Volume: theory against experiment

C4H8ClLiO2 (P212121)
- calculated, r²SCAN+rVV10: 9.39 Å³/atom
- measured: 9.82 Å³/atom (100 K, diffraction)
- measured: 9.84 Å³/atom (120 K, diffraction)

Tc2As3 (P-1)
- calculated, HSE06 hybrid DFT: 16.04 Å³/atom
- calculated, r2SCAN meta-GGA: 16.54 Å³/atom
- measured: 16.36 Å³/atom (diffraction)

(NH4)2TiF6 (P-3m1)
- calculated, vdW-DF2: 8.713 Å³/atom
- calculated, DFT-LDA: 7.384 Å³/atom
- calculated, SevenNet-l3i5+D3(BJ) (machine-learned potential): 8.413 Å³/atom
- measured: 8.39 Å³/atom (diffraction)

CuSe3I (R-3m)
- calculated, r²SCAN+rVV10: 26.99 Å³/atom
- measured: 27.06 Å³/atom (diffraction)
- measured: 26.84 Å³/atom (293 K, diffraction)